Simulation summary

compound, space group, functional, result, experimental value
AsS5Y6, No. 12, r2SCAN, elastic constant (C44) 77.7 GPa; elastic constant (C55) 78.2 GPa; elastic constant (C66) 54.2 GPa; elastic constant (C15) -32.8 GPa; elastic constant (C25) 32.6 GPa; elastic constant (C35) 0.1 GPa, -
La2Ta3Si4, P21/c, r2SCAN, mean Bader basin volume (La) 20.3 Å³; mean Bader basin volume (Ta) 17.2 Å³; mean Bader basin volume (Si) 20.2 Å³, -
Cs2S6UY2, No. 12, r2SCAN+rVV10 shifted to the HSE06 gap, onset of direct absorption at 1 per μm 2.90 eV; calculated onset above band gap 0.06 eV; onset of direct absorption at 10 per μm 4.60 eV; direct absorption at 589 nm 0.00 per μm; efficiency of an ideal solar cell 0.5 μm thick by direct absorption 3.0 %, -
AlPt2SnSr, No. 11, r2SCAN, states at the Fermi level per eV per atom of its element (Sr 4d) 0.54; states at the Fermi level per eV per atom of its element (Pt 5d) 0.32; states at the Fermi level per eV per atom of its element (Al 3p) 0.74; states at the Fermi level per eV per atom of its element (Sn 5s) 0.070; states at the Fermi level per eV per atom of its element (Sn 5p) 0.51, -
Br8KLi2Pa, No. 12, r2SCAN+rVV10, calculated least direct gap with spin-orbit coupling 1.26 eV, -
GeNb3O24P6, No. 146, r2SCAN, electron mass (in the ab plane) 3.8 m_e; electron mass (along c) 2.6 m_e, -
CoNi4Pd3, I4/mmm, r2SCAN, energy of formation 0.03 eV per atom, -
Ag2ScSn, No. 123, r2SCAN, energy of formation -0.28 eV per atom, -
Cr2MnSe6Ti, No. 146, r2SCAN shifted to the HSE06 gap, calculated onset above band gap 0.29 eV; onset of direct absorption at 10 per μm 0.91 eV; direct absorption at 589 nm 38 per μm; efficiency of an ideal solar cell 0.5 μm thick by direct absorption 13.4 %, -
CaIn12La3, No. 123, r2SCAN, bulk modulus 51 GPa, -
Na2Sn3Te6, No. 12, r2SCAN+rVV10, states at Fermi level with spin-orbit coupling 0.41 per eV per atom, -
CaCu2Y, No. 38, r2SCAN, elastic constant (C11) 75.6 GPa; elastic constant (C12) 50.3 GPa; elastic constant (C13) 52.3 GPa; elastic constant (C22) 65.0 GPa; elastic constant (C23) 40.0 GPa; elastic constant (C33) 55.5 GPa, -
gallium trifluoride (GaF3), No. 227, r2SCAN, shear modulus 45.6 GPa; Young's modulus 112 GPa; Poisson ratio 0.23; density 3.31 g/cm³; hydrostatic bulk modulus 70.2 GPa; universal anisotropy index 0.15, "GaF3 (R-3c): bulk modulus = 28 GPa (powder, angle-dispersive X-ray diffraction up to 10 GPa); GaF3 (rhombohedral, R-3c): density = 4.47 g/cm³"
PbSr5Te6, No. 12, r2SCAN+rVV10, electron mass (at 8° from [10−1]) 0.39 m_e; electron mass (across that direction) 0.38 m_e, -
CsSmGeS4, P212121, r2SCAN+rVV10, volume 27.7 Å³ per atom, -
BeLuS3Tl, No. 63, r2SCAN, energy above hull 60 meV/atom; cohesive energy 4.65 eV/atom; density 5.84 g/cm³; formation energy with spin-orbit coupling -1.440 eV/atom, -